Calculated properties

compound & symmetry & case & experimental value & functional & average volume per atom [Å^3/atom] \\
\hline
MgCd2S2Se & #156 & -1.6% biaxial strain in the (11-20) plane & - & MACE-MPA-0 (machine-learned potential) & 26.1 \\
La2YLuO6 & #156 & +0.5% uniaxial strain along [11-20] & - & CHGNet 0.3.0 (machine-learned potential) & 14.9 \\
NbW3 & #65 & +3% biaxial strain in the (001) plane & - & PW91 & 17.1 \\
ScGe & #63 & +1% biaxial strain in the (100) plane & - & MACE-MPA-0 (machine-learned potential) & 19.5 \\
Zn4InGaO7 & #194 & +2.4% biaxial strain in the (0001) plane & - & GGA-PBE & 12.7 \\
CeCo2Ga2 & #139 & - & - & PET-OMat-S (machine-learned potential) & 16.7 \\
B1 ZnO & - & - & ZnO (P63mc): volume = 11.90 Å³/atom (298 K, diffraction) & GGA-PBEsol & 9.8 \\
Mo2PtNi & #47 & - & - & DFT-LDA & 13.7 \\
Cu2PI & P3m1 & - & - & PBE+D3(BJ) & 21.3 \\
CaBAs & #12 & -3.6% biaxial strain in the (001) plane & - & r2SCAN meta-GGA & 20.9 \\
PbVB3O7 & #67 & - & - & PBE+U & 9.7 \\
Pb4SiC3 & #156 & - & - & rev-vdW-DF2 & 21.0 \\
InB3N4 & #44 & at 3 GPa & - & rev-vdW-DF2 & 10.0 \\
Ga2PAs & Cm & - & - & GGA-PBEsol & 21.3 \\
A15 Nb3Si & #223 & at 8 GPa & Nb3Si (Pm-3m) at ambient pressure: volume = 18.79 Å³/atom (diffraction) & r2SCAN meta-GGA & 15.9 \\
Ga5PAs4 & #160 & - & - & GGA-PBE & 23.1 \\
Pt2In3Ga & P-4m2 & +1% uniaxial strain along [100] & - & GGA-PBE & 21.5 \\
HfTiN2 & #187 & - & - & PET-OMAD-S (machine-learned potential) & 10.3 \\
auricupride (AuCu3) & - & - & volume = 13.08 Å³/atom (diffraction) & DFT-LDA & 12.4 \\
SrNiSnH & #129 & -2.4% biaxial strain in the (100) plane & - & DFT-LDA & 17.5 \\
Nd2Cr17C3 & R-3m & - & - & GGA-PBE & 12.8 \\
FeCo2Pd4 & R-3m & - & - & GGA-PBEsol & 13.2 \\
baddeleyite (ZrO2) & - & - & volume = 11.73 Å³/atom (298 K, diffraction) & GGA-PBE & 12.0 \\
WNb & #221 & at 4 GPa & - & PET-OMat-S (machine-learned potential) & 16.8 \\
Nb & Fm-3m & - & Nb (Im-3m): volume = 17.98 Å³/atom (diffraction) & GGA-PBEsol & 18.1 \\
LiTmV2O6 & #15 & - & - & PBE+U & 11.2 \\
CsCuCl3 & #194 & - & CsCuCl3 (P6122): volume = 26.94 Å³/atom (diffraction) & MACE-MPA-0 (machine-learned potential) & 28.4 \\
SiC & P63/mmc & - & SiC (24-layer polytype, R3m): volume = 10.37 Å³/atom (diffraction) & DFT-LDA & 8.2 \\
LuAlZrO5 & #38 & at 6 GPa & - & MS2 & 12.6 \\
InS & #194 & - & InS (Pnnm): volume = 23.29 Å³/atom (diffraction) & PET-OMAD-S+D3(BJ) (machine-learned potential) & 24.7 \\
Cs2AgYBr6 & #123 & - & - & GGA-PBEsol & 35.3 \\
Sn5Ge & #8 & +2.4% biaxial strain in the (010) plane & - & PET-MAD-S 1.6 (machine-learned potential) & 34.2 \\